DFT results

Crystal; Space group; System; Method; Remark; Result; experimental value
trigonal MnTiSb2; P-3m1, trigonal; -; PET-OMat-S (machine-learned potential); -; "elastic stiffness constant C44 81.12 GPa; ν (Hill average) 0.268; polycrystalline longitudinal elastic wave velocity vl 4.486 km/s; vt (polycrystal) 2.524 km/s; ΘD (elastic) 303.2 K"; -
trigonal PtCo4Pd; P3m1, trigonal; -; EAM (force field); -; "VRH shear modulus G 60.04 GPa; E_VRH 164.0 GPa; elastic stiffness constant C11 285.1 GPa; elastic stiffness constant C12 180.6 GPa; elastic stiffness constant C13 146.1 GPa; elastic stiffness constant C33 314.7 GPa"; -
CsCl-type iron monoaluminide; -; biaxial ε∥ = +1.6%, (111) plane; SevenNet-l3i5 (machine-learned potential); -; "ΔE vs. the undeformed cell 7.847 meV/atom; mean biaxial stress (tension positive) 6.492 GPa"; -
Ta2W3Ge; Cmmm; -; DFT-r2SCAN; -; DOS within ~0.2 eV of EF 0.466 states/eV per atom; -
monoclinic BaAgBiTe3; P21/m, monoclinic; -; DFT-HSE06; -; calculated Eg (direct) 1.371 eV; -
In2BiSe; R-3m; on the lattice of In2BiTe; MACE-MPA-0 (machine-learned potential); -; "elastic stiffness constant C44 13.28 GPa; ν (Hill average) 0.358; polycrystalline longitudinal elastic wave velocity vl 2.320 km/s; vt (polycrystal) 1.091 km/s; ΘD (elastic) 116.4 K"; -
cubic Cu4Cd3PbBi4; P-43m, cubic; -; DFT-PBEsol; -; DOS within ~0.4 eV of EF 0.341 states/eV per atom; -
cubic PdAu4Ag; F-43m, cubic; -; DFT-HSE06; -; DOS within ~0.2 eV of EF 0.226 states/eV per atom; -
ilmenite-type ZnSnO3; R-3; -; DFT-r2SCAN; -; calculated Eg (direct) 2.229 eV; optical gap 3.7 eV (at an unstated temperature, by optical absorption)
monoclinic BaSnTi2O6; Cm, monoclinic; -; DFT-r2SCAN; -; electron effective mass 0.96 m₀; -
orthorhombic TaCoNi2Si5; Imm2, orthorhombic; -; DFT-PBEsol; -; ΔEf -0.47 eV atom⁻¹; -
monoclinic CoPdB2; P21/c, monoclinic; -; DFT-PBEsol; -; volume 8.9 Å³ per atom; -
AgBC4N4; P-43m; -; PBEsol+D3(BJ); -; ΔEf 0.40 eV atom⁻¹; -
tetragonal Fe5GaSn2; I4/mmm, tetragonal; -; DFT-PBEsol; -; "DOS within ~0.2 eV of EF 1.240 states/eV per atom; spin polarisation of the electronic states near the Fermi level -54.84 %; maximum site-projected spin moment 2.539 Bohr magnetons; orbital moment m_orb of the most strongly magnetic element 0.043 Bohr magnetons; VRH shear modulus G 55.60 GPa; E_VRH 149.0 GPa"; -
triclinic La4GeP2Se; P-1, triclinic; -; SG4; -; DOS within ~0.4 eV of EF 0.353 states/eV per atom; -
rhombohedral In3Al5P6As2; R3m, rhombohedral; using the In3Ga5P6As2 cell parameters; DFT-HSE06; -; calculated bandgap 1.25 eV; -
hexagonal CaPt3CuB; P6/mmm, hexagonal; -; SevenNet-0 (machine-learned potential); -; lowest ω_opt(Γ) (< 0 if imaginary) 18.49 cm^-1; -
2H-NbTe2; P63/mmc; -; r2SCAN-L; -; calculated bandgap 0.00 eV; NbTe2 (C2/m): band gap 0 eV (a metal, no gap)
monoclinic Bi3Sb2S2; C2/m, monoclinic; -; PET-OMAD-S (machine-learned potential); -; volume 29.5 Å³ per atom; -
orthorhombic Zr2NiAu; Pmc21, orthorhombic; -; MACE-MPA-0 (machine-learned potential); -; lowest ω_opt(Γ) (< 0 if imaginary) 65.00 cm^-1; -
monoclinic Ti2NbVO8; P2/m, monoclinic; biaxial ε∥ = +0.5%, (001) plane; PBEsol+DMFT; -; "largest persistent d-electron local moment in the paramagnet 1.911 Bohr magnetons; largest instantaneous d-shell moment m_inst 2.151 Bohr magnetons"; -
MnPt3Ni4; P4/mmm; +1% biaxial strain in the (001) plane, other dimensions held; DFT (LDA); not the ground state; net magnetic moment μ 0.65 μB per atom; -
cubic caesium lead bromide; -; ε = +1% along [110], all other strain components zero; DFT-r2SCAN; -; "hole conductivity effective mass (directional harmonic mean) 0.183 m₀; ΔE vs. the undeformed cell 0.339 meV/atom; uniaxial stress (tension positive) 0.325 GPa"; unstrained CsPbBr3 (Pnma): hole mass 0.26 m_e (angle-resolved photoelectron spectroscopy)
cubic CoCu7; Fm-3m, cubic; -; DFT-PBEsol; not the ground state; "elastic stiffness constant C44 98.63 GPa; maximum site-projected spin moment 1.017 Bohr magnetons; ν (Hill average) 0.337; polycrystalline longitudinal elastic wave velocity vl 5.235 km/s; vt (polycrystal) 2.594 km/s; ΘD (elastic) 387.6 K"; -